Computed values

Calculations on CdSrNa2As2 (Pmc21) with r2SCAN+rVV10 shifted to the HSE06 gap yield a n_a(589 nm) of 3.72, a refractive index for 589 nm light polarised parallel to the b-axis of 3.52 and a n_c(589 nm) of 3.49.

With r2SCAN shifted to the HSE06 gap, we obtain for NaNb3Te4O16 (P21/m) a refractive index at 589 nm in a direction 20° from the a axis of 2.19, a refractive index (589 nm, 33° from c) of 2.28 and a refractive index for 589 nm light polarised parallel to the b-axis of 2.39.

With r2SCAN+rVV10 shifted to the HSE06 gap, we obtain for CsCmS4 (P4/nbm) an ordinary refractive index at 589 nm of 2.63 and a n_c(589 nm) of 2.27.

Experiment gives In2S3 (γ, P-3m1) a refractive index of 2.84 (300 K, Sb-doped) and a refractive index of 3.06 (300 K, As-doped). Calculations on indium sulfide (In2S3) (Imm2) with r2SCAN+rVV10 shifted to the HSE06 gap yield a n_a(589 nm) of 2.52, a refractive index for 589 nm light polarised parallel to the b-axis of 2.54 and a n_c(589 nm) of 2.58.

Calculations on NiCo3O8 (Cmc21) with r2SCAN+U shifted to the HSE06 gap yield a n_a(589 nm) of 4.08, a refractive index for 589 nm light polarised parallel to the b-axis of 3.89 and a n_c(589 nm) of 4.49.

Calculations on FeBa3NaO6 (R-3c) with r2SCAN+U shifted to the HSE06 gap yield an ordinary refractive index at 589 nm of 2.47 and a n_c(589 nm) of 2.48.

With r2SCAN+rVV10 shifted to the HSE06 gap, we obtain for C26H39Cl2N2O4Sc (C2) a refractive index at 589 nm in a direction 31° from the a axis of 1.64, a refractive index (589 nm, 27° from c) of 1.75 and a refractive index for 589 nm light polarised parallel to the b-axis of 1.79.

Calculations on scandium selenite (Sc2(SeO3)3) (P63/m) with r2SCAN shifted to the HSE06 gap yield an ordinary refractive index at 589 nm of 1.79 and a n_c(589 nm) of 1.88.

Calculations on spinel CrFeZnO4 (Imma) with r2SCAN+U shifted to the HSE06 gap yield a n_a(589 nm) of 2.21, a refractive index for 589 nm light polarised parallel to the b-axis of 2.20 and a n_c(589 nm) of 2.21.

With r2SCAN+rVV10 shifted to the HSE06 gap, we obtain for Cu2Rb3Cl7 (Ccce) a n_a(589 nm) of 2.23, a refractive index for 589 nm light polarised parallel to the b-axis of 2.44 and a n_c(589 nm) of 2.23.

Calculations on BiAg5F8 (I-4) with r2SCAN shifted to the HSE06 gap yield an ordinary refractive index at 589 nm of 1.92 and a n_c(589 nm) of 1.94.

Calculations on C10H6Br4Cl2CuN2 (C2/c) with r2SCAN+rVV10 shifted to the HSE06 gap yield a refractive index at 589 nm in a direction 14° from the a axis of 1.77, a refractive index for 589 nm light polarised parallel to the b-axis of 1.94 and a refractive index (589 nm, 16° from c) of 1.96.

Calculations on HgAg2IBr3 (Cm) with r2SCAN+rVV10 shifted to the HSE06 gap yield a refractive index for 589 nm light polarised parallel to the b-axis of 2.36, a refractive index (589 nm, 44° from c) of 2.40 and a refractive index at 589 nm in a direction 22° from the a axis of 2.78.

With r2SCAN+U+rVV10 shifted to the HSE06 gap, we obtain for Mn2KCl6 (C2/m) a refractive index at 589 nm in a direction 36° from the a axis of 1.74, a refractive index (589 nm, 33° from c) of 1.71 and a refractive index for 589 nm light polarised parallel to the b-axis of 2.31.

With r2SCAN+rVV10 shifted to the HSE06 gap, we obtain for C7H15B10CoS2 (P-1) a refractive index at 589 nm in a direction 42° from the a axis of 1.90, a refractive index at 589 nm in a direction 53° from the b axis of 1.97 and a refractive index at 589 nm in a direction 40° from the b axis of 2.14.

With r2SCAN shifted to the HSE06 gap, we obtain for La3CF5 (C2/c) a refractive index at 589 nm in a direction 22° from the a axis of 2.14, a refractive index for 589 nm light polarised parallel to the b-axis of 2.18 and a refractive index (589 nm, 48° from c) of 2.22.

With r2SCAN+rVV10 shifted to the HSE06 gap, we obtain for C4H10N4Si (P21) a refractive index (589 nm, 33° from c) of 1.51, a refractive index for 589 nm light polarised parallel to the b-axis of 1.64 and a refractive index at 589 nm in a direction 48° from the a axis of 1.66.

Calculations on PaMnRbN3 (P21/m) with r2SCAN shifted to the HSE06 gap yield a refractive index at 589 nm in a direction 32° from the a axis of 2.03, a refractive index (589 nm, 48° from c) of 2.81 and a refractive index for 589 nm light polarised parallel to the b-axis of 3.01.

Calculations on UNaS3 (P21/m) with r2SCAN+rVV10 shifted to the HSE06 gap yield a refractive index (589 nm, 39° from c) of 2.31, a RI (λ = 589 nm, close to the ac-plane normal) of 2.69 and a refractive index at 589 nm in a direction 49° from the a axis of 2.74.

Calculations on MnCuRbTe2 (I-4m2) with r2SCAN+rVV10 shifted to the HSE06 gap yield an ordinary refractive index at 589 nm of 2.85 and a n_c(589 nm) of 2.66.

With r2SCAN shifted to the HSE06 gap, we obtain for OsSrNa2O5 (Immm) a n_a(589 nm) of 3.65, a refractive index for 589 nm light polarised parallel to the b-axis of 2.57 and a n_c(589 nm) of 2.24.

With r2SCAN+U+rVV10 shifted to the HSE06 gap, we obtain for NpMnCl5 (C2/c) a refractive index for 589 nm light polarised parallel to the b-axis of 1.71, a refractive index (589 nm, 16° from c) of 1.73 and a refractive index at 589 nm in a direction 45° from the a axis of 1.76.

Measurements on Mg3(BO3)2 (Pnnm) find a refractive index of 1.6537 (at 589 nm, middle principal value, 298 K) and a refractive index of 1.6748 (at 589 nm, greatest principal value, 298 K). Calculations on kotoite (magnesium orthoborate) with r2SCAN shifted to the HSE06 gap yield a n_a(589 nm) of 1.66, a refractive index for 589 nm light polarised parallel to the b-axis of 1.63 and a n_c(589 nm) of 1.65.

Experimentally, Be2GeO4 (R-3) has a refractive index of 1.72 (powder, at 589 nm, in the basal plane, grain immersion in white light). With r2SCAN shifted to the HSE06 gap, we obtain for Be2GeO4 (R-3) an ordinary refractive index at 589 nm of 1.70 and a n_c(589 nm) of 1.71.